Simulation summary

1. Ba2CdSe3 (space group Pnma): DD-r2SCANH with spin-orbit coupling computed band gap 3.04 eV
2. Ta₄Sr₅O₁₅ (space group P3̄c1): DFT-HSE06 computed band gap 4.67 eV [measured: Ta4Sr5O15 (P-3m1): band gap = 4.75 eV (powder)]
3. C₅H₈O₅N₂ (space group P1̄): DFT-HSE06 computed band gap 5.94 eV
4. ZnAlSbTe (space group R3m): an optimally tuned hybrid with spin-orbit coupling computed band gap 2.01 eV
5. Zn₅Se₄S (space group R3m): DFT-r2SCAN computed band gap 1.89 eV [measured: ZnS0.2Se0.8 (P63mc): band gap = 2.84 eV (nanostructure, UV-vis absorption edge)]
6. C14 Laves phase Mg₂Ba: DFT-HSE06 computed band gap 0.00 eV
7. BeTe (beryllium telluride) (space group F4̄3m): DFT-HSE06 computed band gap 2.66 eV [measured: band gap = 2.8 eV]
8. Na₁₂Co₄C₄O₂₈P₃Se (space group P1): r2SCAN+U computed band gap 1.54 eV
9. Bi₂SeS₂ (space group R3̄m): DD-r2SCANH with spin-orbit coupling computed band gap 0.66 eV
10. Ba2Sn3O8 (space group C2/m): DFT-HSE06 computed band gap 3.87 eV
11. AlIn₄AgSe₈ (space group P4̄2m): r2SCAN+rVV10 computed band gap 0.78 eV
12. Y₂O₃ (yttria) (space group R3̄c): DFT-HSE06 computed band gap 6.05 eV [measured: Y2O3 (cubic, Ia-3): band gap = 5.6 eV]
13. Ti₃Mg (space group Pm3̄m): DFT-HSE06 computed band gap 0.00 eV
14. Cu₂₄P₇NSe₁₆S₁₆ (space group Cm): r2SCANh computed band gap 0.73 eV
15. SnHgAg₂Se₄ (space group I4̄): r2SCAN+rVV10 computed band gap 0.00 eV
16. BiSc16In15O48 (space group R3): r2SCANh computed band gap 3.63 eV